PBE+D3(BJ) gives a sheet of hexagonal HfSe₂ [P6₃/mmc, No. 194] (4-layer) (remark: doubtful: the cell may not be fully relaxed) an EA of 5.63 eV.

In the lab, GaSe (phase not stated) shows an electron affinity of 3.35 eV. vdW-DF-cx gives a sheet of γ-GaSe [R3m, No. 160] (2-layer) an EA of 3.71 eV.

When Al2O3 (phase not stated) is measured, the electron affinity is 1.92 eV. SCAN predicts that the (11-20) surface of Al2O3 [R3m] (6.0 Å film) has an EA of 2.19 eV.

r²SCAN+rVV10 predicts that a (100) film of ZrO₂ (ca. 8 Å thick, outermost oxygen exchanged for sulfur) has an EA of 5.22 eV.

LDA predicts that a (0 1 0)-oriented surface of monoclinic SnGeSb₂Te₅ [Cm, No. 8] (12.4 Å slab) has an EA of 4.21 eV.

PBE+D3 gives a (0 1 0)-oriented surface of orthorhombic GaIn₂PAs₂ [Imm2, No. 44] (8.3 Å slab) an EA of 3.79 eV.

PBE predicts that a (1 1 0)-oriented surface of tetragonal TiSnO₄ [I4₁md, No. 109] (4.7 Å slab) has an EA of 5.52 eV.

PBE predicts that a (0 1 0)-oriented surface of monoclinic ordered Sc₀.₅Al₀.₅N [C2/m, No. 12] (7.6 Å slab) has an EA of 3.10 eV.

PBEsol predicts that a (1 0 0)-oriented surface of tetragonal ordered SrHf₀.₅Ti₀.₅O₃ [I4/m, No. 87] (11.2 Å slab) has an EA of 3.24 eV.

r2SCAN predicts that a (0 1 0)-oriented surface of monoclinic ordered In₀.₇₅Ga₀.₂₅P [Cm, No. 8] (10.2 Å slab) has an EA of 4.07 eV.

Experimentally, GaSb (F-43m) has an electron affinity of 4.06 eV (approximate value). HSE06 gives a (101̄0)-oriented surface of wurtzite GaSb [P6₃mc, No. 186] (14.9 Å slab) an EA of 3.77 eV.

In the lab, the (110) surface of GaP (F-43m) shows an electron affinity of 3.74 eV ((110) face, photoemission ionisation energy less the band gap). PBEsol gives a (1 1 0)-oriented surface of zincblende GaP [F4̄3m, No. 216] (9.6 Å slab) an EA of 4.47 eV.